Computed values

We ran Stillinger-Weber (force field) on ordered Cd₀.₂Zn₀.₈S (#160) and found that its shear modulus (Hill average) is 29.28 GPa, its Young's modulus (Hill average) is 78.24 GPa, its Poisson's ratio (Hill average) is 0.336, its longitudinal speed of sound in a polycrystal is 5.262 km/s, its transverse speed of sound in a polycrystal is 2.616 km/s and its elastic Debye temperature is 318.1 K.

When Al1 N2 Y1 (#156) is calculated with DFT-PBEsol, the shear modulus (Hill average) is 40.59 GPa, the Young's modulus (Hill average) is 111.0 GPa, the elastic constant C11 is 205.2 GPa, the elastic constant C12 is 90.45 GPa and the elastic constant C13 is 117.1 GPa.

We ran GFN1-xTB (tight binding) on C1 Ge3 (#187) and found that its shear modulus (Hill average) is 18.58 GPa, its Young's modulus (Hill average) is 51.47 GPa, its elastic constant C11 is 82.54 GPa, its elastic constant C12 is 67.79 GPa, its elastic constant C13 is 51.17 GPa and its elastic constant C33 is 197.5 GPa.

We ran PET-OMat-S (machine-learned potential) on CoPtPdNi (Pmmm) and found that its shear modulus (Hill average) is 85.67 GPa, its Young's modulus (Hill average) is 221.1 GPa, its Poisson's ratio (Hill average) is 0.290, its longitudinal speed of sound in a polycrystal is 4.707 km/s, its transverse speed of sound in a polycrystal is 2.559 km/s and its elastic Debye temperature is 358.7 K.

When Cr1 N3 Nb2 (#187) is calculated with PET-OMat-S (machine-learned potential), the shear modulus (Hill average) is 157.3 GPa, the Young's modulus (Hill average) is 395.6 GPa, the elastic constant C11 is 490.9 GPa, the elastic constant C12 is 139.2 GPa, the elastic constant C13 is 129.4 GPa and the elastic constant C33 is 690.1 GPa.

When O2 S1 Sn1 Ti1 (#123) is calculated with SevenNet-0 (machine-learned potential), the shear modulus (Hill average) is 63.32 GPa, the Young's modulus (Hill average) is 160.8 GPa, the elastic constant C11 is 316.8 GPa, the elastic constant C12 is 129.1 GPa, the elastic constant C13 is 42.05 GPa and the elastic constant C33 is 129.2 GPa.

When ordered Ga₀.₈Al₀.₂N (#12) is calculated with MACE-MPA-0 (machine-learned potential), the shear modulus (Hill average) is 121.5 GPa, the Young's modulus (Hill average) is 306.3 GPa, the Poisson's ratio (Hill average) is 0.260, the longitudinal speed of sound in a polycrystal is 7.532 km/s, the transverse speed of sound in a polycrystal is 4.290 km/s and the elastic Debye temperature is 671.5 K.

We ran PET-OMat-S (machine-learned potential) on B2 ScAl and found that its shear modulus (Hill average) is 39.45 GPa, its Young's modulus (Hill average) is 101.0 GPa, its elastic constant C11 is 89.54 GPa, its elastic constant C12 is 70.16 GPa, its elastic constant C44 is 90.27 GPa and its Poisson's ratio (Hill average) is 0.280.

We ran SevenNet-l3i5 (machine-learned potential) on Fe2 Pd3 Pt3 (#99) and found that its shear modulus (Hill average) is 69.27 GPa, its Young's modulus (Hill average) is 188.1 GPa, its elastic constant C11 is 303.2 GPa, its elastic constant C12 is 182.7 GPa, its elastic constant C13 is 182.6 GPa and its elastic constant C33 is 280.2 GPa.

We ran PET-OMat-S (machine-learned potential) on N2 Sc1 Y1 (#141) and found that its shear modulus (Hill average) is 127.5 GPa, its Young's modulus (Hill average) is 306.8 GPa, its elastic constant C11 is 328.7 GPa, its elastic constant C12 is 87.42 GPa, its elastic constant C13 is 93.37 GPa and its elastic constant C33 is 344.1 GPa.

When L12 PtFe₃ (#221) is calculated with EAM (force field), the shear modulus (Hill average) is 36.02 GPa, the Young's modulus (Hill average) is 100.5 GPa, the elastic constant C11 is 170.1 GPa, the elastic constant C12 is 153.4 GPa, the elastic constant C44 is 84.19 GPa and the Poisson's ratio (Hill average) is 0.395.

We ran DFT-PBEsol on α-GeTe and found that its shear modulus (Hill average) is 33.41 GPa, its Young's modulus (Hill average) is 80.18 GPa, its elastic constant C11 is 106.6 GPa, its elastic constant C12 is 18.86 GPa and its elastic constant C13 is 26.35 GPa. In the lab, it shows a shear modulus of 20 GPa (resonant ultrasound spectroscopy at room temperature) and a Young's modulus of 50.9 GPa (resonant ultrasound spectroscopy at room temperature).

When K1 La1 O6 Sn2 (#123) is calculated with DFT (r2SCAN), the shear modulus (Hill average) is 95.12 GPa, the Young's modulus (Hill average) is 240.0 GPa, the Poisson's ratio (Hill average) is 0.262, the longitudinal speed of sound in a polycrystal is 6.812 km/s and the transverse speed of sound in a polycrystal is 3.871 km/s.

We ran PET-OMat-S (machine-learned potential) on C1 Hf1 N2 Nb2 (#164) and found that its shear modulus (Hill average) is 124.9 GPa, its Young's modulus (Hill average) is 317.9 GPa, its elastic constant C11 is 391.3 GPa, its elastic constant C12 is 129.4 GPa, its elastic constant C13 is 174.3 GPa and its elastic constant C33 is 356.9 GPa.

We ran PET-MAD-S 1.6 (machine-learned potential) on ordered Zr₀.₂₅Ti₀.₇₅Si (#6) and found that its shear modulus (Hill average) is 92.76 GPa and its Young's modulus (Hill average) is 226.5 GPa.

We ran PET-OMat-S (machine-learned potential) on Ag1 Al2 Cu4 Ni1 (#160) and found that its shear modulus (Hill average) is 31.82 GPa, its Young's modulus (Hill average) is 88.40 GPa, its elastic constant C11 is 223.0 GPa, its elastic constant C12 is 100.1 GPa, its elastic constant C13 is 78.32 GPa and its elastic constant C33 is 236.5 GPa.

We ran DFT (r2SCAN) on Cd1 La1 Li1 P2 (#47) and found that its shear modulus (Hill average) is 37.12 GPa, its Young's modulus (Hill average) is 93.59 GPa, its Poisson's ratio (Hill average) is 0.261, its longitudinal speed of sound in a polycrystal is 4.650 km/s, its transverse speed of sound in a polycrystal is 2.645 km/s and its elastic Debye temperature is 322.2 K.

We ran DFT-PBEsol on Al4 As5 Ga2 Sb1 (#156) (remark: doubtful) and found that its shear modulus (Hill average) is 28.35 GPa, its Young's modulus (Hill average) is 74.33 GPa, its elastic constant C11 is 102.0 GPa, its elastic constant C12 is 60.79 GPa, its elastic constant C13 is 31.16 GPa and its elastic constant C33 is 139.5 GPa.

When HfMo4N5 (C2/m) is calculated with SevenNet-l3i5 (machine-learned potential), the shear modulus (Hill average) is 44.82 GPa and the Young's modulus (Hill average) is 126.2 GPa.

When K1 Sb1 Sn1 (#186) is calculated with PET-OMAD-S+D3(BJ) (machine-learned potential), the shear modulus (Hill average) is 14.13 GPa, the Young's modulus (Hill average) is 35.64 GPa, the elastic constant C11 is 43.92 GPa, the elastic constant C12 is 19.47 GPa, the elastic constant C13 is 16.50 GPa and the elastic constant C33 is 33.75 GPa.

When Hf1 Nb1 O4 (#166) is calculated with MACE-MPA-0 (machine-learned potential), the shear modulus (Hill average) is 94.45 GPa, the Young's modulus (Hill average) is 254.1 GPa, the elastic constant C11 is 404.6 GPa, the elastic constant C12 is 185.7 GPa, the elastic constant C13 is 239.5 GPa and the elastic constant C33 is 324.2 GPa.

We ran CHGNet 0.3.0 (machine-learned potential) on antiperovskite Ca3PbO (Pm-3m) and found that its shear modulus (Hill average) is 19.01 GPa, its Young's modulus (Hill average) is 51.83 GPa, its elastic constant C11 is 85.32 GPa, its elastic constant C12 is 51.99 GPa, its elastic constant C44 is 20.76 GPa and its Poisson's ratio (Hill average) is 0.363.

When CuCdZn2O4 (P3m1) is calculated with PET-OMat-S (machine-learned potential), the shear modulus (Hill average) is 27.65 GPa, the Young's modulus (Hill average) is 76.78 GPa, the elastic constant C11 is 150.1 GPa, the elastic constant C12 is 94.86 GPa, the elastic constant C13 is 91.75 GPa and the elastic constant C33 is 175.3 GPa.

When C3 Pb1 Si2 (#156) is calculated with DFT-PBE, the shear modulus (Hill average) is 109.9 GPa, the Young's modulus (Hill average) is 266.8 GPa, the elastic constant C11 is 317.9 GPa, the elastic constant C12 is 76.13 GPa and the elastic constant C13 is 56.93 GPa.